Crystal, Symmetry, Case, Method, Remark, Result, lab value
Zr6NiInGa, P-6, -, DFT-r2SCAN, -, "density of states N(E) averaged over approximately E_F ± 0.4 eV 1.063 states/eV per atom; maximum zone-centre phonon frequency ω_max of the modelled cell 214.7 1/cm; energy of mixing ΔE_mix (reference states: Zr6NiIn2 and Zr6NiGa2, both in space group P-62m) -0.771 meV atom⁻¹", -
RbBa2TaO5, Immm, -, SevenNet-l3i5+D3(BJ) (machine-learned potential), -, "shear modulus (VRH average) 35.54 GPa; Hill Young's modulus E_H 93.36 GPa; ν_VRH 0.314; isotropic aggregate V_P 4.537 km/s; speed of sound (shear waves, polycrystal) 2.365 km/s; θ_D from elastic constants 300.4 K", -
Rb2VI3F, Immm, -, PBEsol+DMFT, -, largest paramagnetic-state d-shell local moment at long times 2.992 μ_B; highest instantaneous on-site magnetic moment of the d electrons 3.043 μ_B, -
Ta5ZrC3, P3m1, -, DFT-HSE06, -, density of states N(E) averaged over approximately E_F ± 0.2 eV 0.353 states/eV per atom, -
MgLi2SnTe4, I-4, -, DFT-r2SCAN, doubtful, electron effective mass m* 0.61 m₀, -
PbO2, I4/m, -4.5% uniaxial strain along [110], DFT-HSE06, -, lowest Γ-point phonon frequency excluding acoustic modes (imaginary reported as negative) 48.76 1/cm, -
Cu3Sn4, C2/m, applied [100]–[010] shear of +3.38%, DFT-r2SCAN, without LO-TO splitting, highest phonon wavenumber at q = 0 (without LO–TO splitting) 185 1/cm, -
SrCu, R-3m, -, HISS+SOC, -, average volume per atom 32.6 Å³ per atom, -
Hg7S6Se, R3m, -, DFT-r2SCAN, without LO-TO splitting, highest phonon wavenumber at q = 0 (without LO–TO splitting) 280 1/cm, -
RhCo3Pt2, P2/m, -, DFT-r2SCAN, without LO-TO splitting, highest phonon wavenumber at q = 0 (without LO–TO splitting) 245 1/cm, -
HgMoO4, C2/c, +1.2% (100) biaxial strain, DFT-r2SCAN, -, lowest Γ-point phonon frequency excluding acoustic modes (imaginary reported as negative) 62.16 1/cm; mean high-frequency relative permittivity 4.867; orientationally averaged refractive index in the long-wavelength limit 2.206, -
HfZrO, P3m1, -, DFT (LDA), -, formation energy -2.02 eV atom⁻¹, -
Sn2As2Te5, Cm, -, OFR2, doubtful, density of states N(E) averaged over approximately E_F ± 0.2 eV 0.198 states/eV per atom, -
C15 TaV2, Fd-3m, +1.6% biaxial strain in the (111) plane, DFT (LDA), -, average volume per atom 14.4 Å³ per atom, unstrained TaV2 (Fd-3m): volume 15.29 Å³/atom (diffraction)
MgGeN2, I-42d, at 6 gigapascals, DFT-r2SCAN, without LO-TO splitting, highest phonon wavenumber at q = 0 (without LO–TO splitting) 784 1/cm, -
cubic double perovskite Sr2AlNbO6, -, -1% (110) biaxial strain, MACE-MPA-0 (machine-learned potential), -, energy difference ΔE with respect to the unstrained lattice 2.625 meV atom⁻¹; average in-plane stress (tensile positive) -3.504 GPa, -